DFT results

PET-MAD-S 1.6 (machine-learned potential) run on ordered Cs1.5K0.5AuAs0.5P0.5 (Pm, No. 6) finished: mean atomic volume = 34.5 A^3/atom
PET-MAD-S 1.6 (machine-learned potential) run on hexagonal WSi2 (P6222) finished: mean atomic volume = 13.3 A^3/atom; vs lab value: WSi2 (I4/mmm): volume = 13.48 Å³/atom (diffraction)
PBEsol run on CsLi2BiBr6 (R-3), -1% biaxial strain in the (10-10) plane finished: mean atomic volume = 35.3 A^3/atom
MACE-MPA-0 (machine-learned potential) run on CuYOSe (P4/nmm, No. 129) finished: mean atomic volume = 17.0 A^3/atom
r2SCAN run on ordered Mg2Ta0.5Nb0.5N3 (C2, No. 5) finished: mean atomic volume = 10.4 A^3/atom
r2SCAN run on wurtzite CdSe (P63mc) finished: mean atomic volume = 28.9 A^3/atom; vs lab value: volume = 28.05 Å³/atom (diffraction)
PET-MAD-S 1.6 (machine-learned potential) run on Sc4PTe4 (C2/m, No. 12) finished: mean atomic volume = 26.1 A^3/atom
PBEsol+U run on NbTiPb2O6 (P4/mmm, No. 123) finished: mean atomic volume = 12.7 A^3/atom
OFR2 run on NiAgAl4 (P4/mmm) finished: mean atomic volume = 16.5 A^3/atom
PBEsol+U run on BaAg2TiF8 (P2/m) finished: mean atomic volume = 15.4 A^3/atom
PBEsol run on ZnCa3O4 (Cmmm, No. 65), uniaxial [001] strain of -0.8% finished: mean atomic volume = 12.5 A^3/atom
PBEsol run on WRuP2 (P6_3/mmc, No. 194) finished: mean atomic volume = 14.1 A^3/atom